Calculated properties

In the lab, unstrained MgSiO3 (Pbca) shows a volume of 10.43 Å³/atom (diffraction). Within PET-OMat-S (machine-learned potential), high-temperature clinoenstatite (MgSiO3) (C2/c) (-1% biaxial strain in the (010) plane) is found to have a cell volume per atom of 10.4 A^3/atom.
Within PBEsol, ordered K0.5Na0.5MgAs (#99) (+1.5% biaxial strain in the (100) plane) is found to have a cell volume per atom of 25.3 A^3/atom.
InAg7S4 (#12) was studied in PBEsol, where its cell volume per atom equals 23.3 A^3/atom.
GaAl5P6 (#8) (-0.8% uniaxial strain along [010]) was studied in SevenNet-0 (machine-learned potential), where its cell volume per atom equals 20.8 A^3/atom.
Within GFN1-xTB (tight binding), Ga4Al4P3As5 (Pm) (+0.8% uniaxial strain along [010]) is found to have a cell volume per atom of 22.4 A^3/atom.
ordered LiTa0.5Nb0.5O3 (#148) (+0.8% biaxial strain in the (0001) plane) was studied in MACE-MPA-0 (machine-learned potential), where its cell volume per atom equals 11.1 A^3/atom.
Experiment gives Mg (P63/mmc) a volume of 23.79 Å³/atom (diffraction). Within r2SCAN, hcp Mg (#194) is found to have a cell volume per atom of 22.4 A^3/atom.
CdMnS2 (#12) was studied in PET-OMat-S (machine-learned potential), where its cell volume per atom equals 19.3 A^3/atom.